When trigonal YScAlN$_3$ (P3m1) is calculated with MACE-MPA-0 (machine-learned potential) (remark: without LO-TO splitting), the highest optical phonon frequency at Γ is 649 cm^-1. When Li3SbO4 (Pmn21) is calculated with HSEsol, the theoretical minimum direct energy gap is 4.409 eV. We ran revTPSS on hexagonal VGa$_2$ (P6$_2$22) and found that its density of states within about 0.2 eV of the Fermi energy is 0.842 states/eV per atom. We ran GLLB-SC on hexagonal Tl$_3$I$_2$Br (P$\bar{6}$m2) and found that its theoretical energy band gap is 3.57 eV. We ran PBEsol on orthorhombic Ga$_3$P$_2$As (Imm2) and found that its hole eff. mass (directional harmonic avg.) is 0.184 m_0, its arithmetic mean of the Voigt and Reuss shear moduli is 49.82 GPa, its Young's modulus (Voigt–Reuss–Hill average) is 123.7 GPa, its polycrystalline Poisson's ratio ν (Hill average) is 0.241 and its empirically estimated Vickers hardness is 7.522 GPa. When LaHg2 (P6/mmm) (-1% biaxial strain in the (0001) plane) is calculated with PET-OMat-S (machine-learned potential) (remark: without LO-TO splitting), the highest optical phonon frequency at Γ is 114 cm^-1. When trigonal SnPtS$_3$Se (P3m1) ((0001) biaxial strain, ε = -0.8%) is calculated with PBE+D3(BJ), the theoretical energy band gap is 0.64 eV. When thortveitite-type Mn$_2$P$_2$O$_7$ ((100) biaxial strain, ε = +1%) is calculated with LDA, the V/N is 11.2 Å³/atom. In the lab, unstrained Mn2P2O7 (C2/m) shows a volume of 11.45 Å³/atom (diffraction).